Computed values

HSE06 predicts that ZnGeSbP in P2221 has a computed smallest direct gap of 1.33 eV and a computed band gap in the presence of spin-orbit coupling of 1.19 eV.

HSE06 predicts that AgNaSb2O6 in R3 has a computed smallest direct gap of 2.59 eV.

HSE06 predicts that HgTl3Br5 in P4/mmm has a computed smallest direct gap of 2.80 eV.

HSE06 predicts that HfSnTe4 in Cmc21 has a computed smallest direct gap of 0.68 eV.

HSE06 predicts that SrGaGeH in P3m1 has a computed smallest direct gap of 1.32 eV.

HSE06 predicts that GeOF2 in C2/c has a computed smallest direct gap of 4.62 eV.

r2SCAN+U gives Co2CaO4 in P2/m a computed smallest direct gap of 2.59 eV.

HSE06 gives GeAsTe4I3 in P3m1 a computed smallest direct gap of 1.18 eV.

HSE06 gives BeZn3Te4 in I-42m a computed smallest direct gap of 2.82 eV and a computed band gap in the presence of spin-orbit coupling of 2.48 eV.

HSE06 predicts that Cs2Se3S2 in Cm has a computed smallest direct gap of 2.01 eV.

HSE06 predicts that Rb2Cl4O4 in I-42m has a computed smallest direct gap of 4.53 eV, a crystal density of 2.42 g/cm³ and an energy relative to competing phases of 88 meV/atom.

HSE06 gives AlLiI4 in Pmn21 a computed smallest direct gap of 3.90 eV.

HSE06 gives ordered Zr0.5Ti0.5O2 in P2/c a computed smallest direct gap of 5.08 eV. When Zr0.5Ti0.5O2 (alloy, Pbcn) is measured, the band gap is 3.65 eV (diffuse reflectance at room temperature).

HSE06 gives garnet-type Ga3Sc2Pr3O12 (remark: 4f levels left out) a computed smallest direct gap of 4.94 eV.

HSE06 gives CuCs2HCl6 in C2/m a computed smallest direct gap of 1.95 eV.

HSE06 predicts that V2CeCaO8 in I-4m2 has a computed smallest direct gap of 3.30 eV.